Benchmark for Cs2MnS2 (Ibam)

Volume
- calculated, PBE: 33.97 Å³/atom
- calculated, PBEsol: 31.69 Å³/atom
- calculated, HSE06: 33.49 Å³/atom
- calculated, PET-OMat-S+D3(BJ) (machine-learned potential): 32.31 Å³/atom
- calculated, r²SCAN: 32.91 Å³/atom
- calculated, MACE-MPA-0 (machine-learned potential): 34.16 Å³/atom
- calculated, revPBE: 35.54 Å³/atom
- calculated, r2SCAN+rVV10: 31.91 Å³/atom
- calculated, PET-OMat-S (machine-learned potential): 34.03 Å³/atom
- calculated, LDA: 30.04 Å³/atom
- measured: 33.54 Å³/atom (diffraction)